Formula & Symmetry & Case & experiment & Functional & Calculated min. direct gap [eV] \\
\hline
indium monotelluride (InTe) & P6$_3$/mmc & - & InTe (P63/mmc): band gap 1.8 eV (film, 2 layers, scanning tunnelling spectroscopy) & HSE06 & 0.904 \\
SrHgPI & Pmm2 & - & - & r²SCAN+D3(BJ)-ATM & 1.129 \\
lead cadmium fluoride PbCdF$_4$ & P4/mmm & +3% axial strain in the [110] direction & - & HSE06@PBE & 5.016 \\
potassium magnesium lutetium hydride KMgLuH$_6$ & P3m1 & - & - & optB86b-vdW & 2.405 \\